Computed values

According to HSE06+D3(BJ), monoclinic ZrTeS2 (Pm, #6) (+3% biaxial strain in the (001) plane) has a calculated minimum direct energy gap of 1.126 eV. Measurements on MoF6 (Pnma) find a volume of 14.16 Å³/atom (diffraction). According to PET-MAD-S 1.6+D3(BJ) (machine-learned potential), trigonal molybdenum hexafluoride (P-31m, #162) has an average volume per atom of 14 Å³ per atom. At the PET-OMat-S (machine-learned potential) level, monoclinic nickel digermanide (C2/m, #12) (+1.5% uniaxial strain along [100]) shows a strain-induced change in total energy of 1.012 meV/atom and a σ (uniaxial, tension positive) of 1.209 GPa. According to PET-OMat-S (machine-learned potential), hexagonal SrPdNi4 (P-6m2, #187) has an average volume per atom of 15 Å³ per atom.